According to DFT (r2SCAN), monoclinic Mg2Zn8Se8TeS in #5 has a hole mass (harmonic mean over directions) of 0.358 m_e and an energy of mixing from MgZn4Se4Te and MgZn4Se4S in the Imm2 structure of 1.221 meV/atom.
At the vdW-DF level, trigonal Co6Pd in #164 shows a density of states within about 0.4 eV of the Fermi level of 1.035 states/eV per atom, a spin polarisation near the Fermi level of -65.40 % and a largest spin moment on one atom of 1.766 μB.
According to DFT (PBEsol), triclinic NaNiAsO4 in #2 has a largest spin moment on one atom of 1.565 μB.
At the MACE-MPA-0 (machine-learned potential) level, Na2TlPO4 in I-42m shows a lowest optical phonon at the zone centre (negative if imaginary) of 32.68 cm⁻¹.
According to OFR2, orthorhombic Ag2Cu3Al8 in #65 has a calculated band gap of 0.00 eV.
According to DFT (PBEsol), monoclinic Li2PbSnS2Se2 in #3 has a volume of 23.1 Å³/atom.
According to DFT (r2SCAN), a (0001)-oriented film of Sc4Co2Au (film thickness ~14 Å, plane indexed on the ordered lattice) has a density of states within about 0.2 eV of the Fermi level of 0.593 states/eV per atom.
At the BEEF-vdW level, a Mn atom occupying a Ti lattice site (14-fold site) in tetragonal Ti5Ni3 in #123 (1/20 substitution) (remark: doubtful: it includes the strain energy of another functional's geometry) shows a substitution energy of 0.65 eV.
When BaFe2P2O8 (R-3) is measured, the ordered moment is 5 μB (for Fe, powder neutron diffraction). At the vdW-DF-cx level, rhombohedral BaFe2P2O8 in #148 shows a largest spin moment on one atom of 3.558 μB.
According to DFT (r2SCAN), a neutral vanadium-on-Ti antisite defect in tetragonal TiV2Sn in #131 (calculated in a cell of 32 atoms) has a largest shift of a host atom of 0.158 Å.
According to vdW-DF-cx, the tetragonal RuIr5Ga4 (110) surface in #123 (8.0 Å thick film) has a density of states within about 0.2 eV of the Fermi level of 0.640 states/eV per atom.
According to DFT (PBEsol), an Y atom occupying a Sn lattice site in alpha-PbO2-type SnO2 (1/8 substitution) has a net spin moment of the cell of 1 μB and a largest spin moment on one atom of 0.130 μB.
According to HSE12, a neutral S interstitial in rhombohedral Cd8S7Se in #160 (calculated in a cell of 48 atoms) has a calculated widest gap near the Fermi level of 1.252 eV and a calculated gap between filled and empty levels of 1.252 eV.
At the DFT (r2SCAN) level, monoclinic LuWO4 in #15 shows a lattice constant a of 6.716 Å, a lattice constant b of 10.84 Å, a lattice constant c of 5.022 Å, a density of 9.943 g/cm³, a mean distance to the nearest neighbour of 1.965 Å and a β of the conventional cell of 129.4 °.
According to DFT (PBEsol), rhombohedral LaY3HfZr3O14 in #166 has a volume of 13.2 Å³/atom.
According to PBEsol+DMFT, the (110) surface of ZrMnRh2 in Fm-3m (4.4 Å film) has a largest lasting moment of a d shell in the paramagnet of 4.005 μB and a largest instantaneous moment of a d shell of 4.097 μB.
According to optB88-vdW, a Ge atom occupying a P lattice site (next to 3 Al and 1 In) in trigonal InAl5N3P3 in #156 (1/12 substitution) has a density of states within about 0.4 eV of the Fermi level of 0.088 states/eV per atom.
According to DFT (LDA), a (100)-oriented film of AuIn3 (≈10 Å thick, In → Ag substitution at the outermost In sites) (remark: doubtful: the cells may differ in a second way, such as a distortion that only some of them made, so their differences needn't come from the stated change) has a density of states within about 0.2 eV of the Fermi level of 0.505 states/eV per atom.
At the HSEsol level, a Mn atom occupying a Ni lattice site (next to 6 Fe and 6 Ni) in trigonal Fe2Ni7 in #162 (1/21 substitution) (remark: doubtful: the cells may be in different spin or electronic states, so their differences needn't come from the stated change) shows a density of states within about 0.4 eV of the Fermi level of 0.286 states/eV per atom, a spin polarisation near the Fermi level of -38.11 %, a net spin moment of the cell of 40.07 μB and a largest spin moment on one atom of 3.852 μB.
At the DFT (r2SCAN) level, a S atom occupying a Te lattice site (next to 3 Sb) in a sheet of ScSbSe2Te (1/6 substitution) shows a lattice constant a of 3.980 Å, a lattice constant b of 10.78 Å, a height between the outermost atoms of 7.004 Å, a mean distance from the doped site to its 3 nearest neighbours of 2.629 Å and a change in area per atom of -1.186 %.
According to r2SCAN+SOC, the hexagonal Be2Hf (11-20) surface in #191 (3.8 Å thick film) has a work function of 4.24 eV.
At the DFT (r2SCAN) level, the (0001) surface of La2Pd6B in P-3m1 (10.6 Å film) shows a work function of 3.65 eV.
According to r2SCAN+SOC, a neutral Ba-site vacancy (next to 8 Au and 4 Si) in orthorhombic Ba2Au3Si in #25 (24-atom cell, μi = μi(pure element)) (remark: doubtful: it includes the strain energy of another functional's geometry) has a defect formation energy of 3.53 eV.
At the r2SCAN+rVV10 level, trigonal Ta2NiS4 in #164 (remark: doubtful: differences from other cells or methods may come from unequal k-meshes, smearings or other settings) shows a largest spin moment on one atom of 0.951 μB.